First-principles data

Task: estimate the LDA result for post-perovskite MgNaF3.
Answer: calculated minimum direct band gap 6.884 eV

Q: What does rSCAN give for PtTi2ZrSi4 (Pm, #6) (remark: doubtful: it includes the strain energy of another functional's geometry)?
A: The enthalpy of formation is -0.62 eV atom⁻¹.

Task: estimate the PBE result for ZnCdSn2O6 (Cm) (-1.5% uniaxial strain along [001]).
Answer: V/N 14.0 Å^3/atom

Q: What does PBEsol give for AlGa2As3 (Imm2, #44) (+1.6% biaxial strain parallel to (001), zero out-of-plane strain) (remark: without LO-TO splitting)?
A: The top zone-centre optical mode is 341 cm⁻¹.

Task: estimate the PBE result for NbTaLi2O6 (C2, #5).
Answer: enthalpy of formation -2.63 eV atom⁻¹

Q: What does r2SCAN give for V4SrCs2O12 (P4/mmm, #123) (uniaxially strained by -3% along [001])?
A: The calculated electronic band gap is 2.97 eV.

As measured, GeO2 (rutile-type, P42/mnm) has a highest zone-centre phonon of 873 cm⁻¹ (300 K, micro-Raman spectroscopy).
Q: What does CHGNet 0.3.0+D3(BJ) (machine-learned potential) give for pyrite-type GeO2 (remark: without LO-TO splitting)?
A: The top zone-centre optical mode is 682 cm⁻¹.

Q: What does PBEsol give for YSc2N3 (P-3m1, #164) (-1% biaxial strain parallel to (0001))?
A: The V/N is 12.0 Å^3/atom.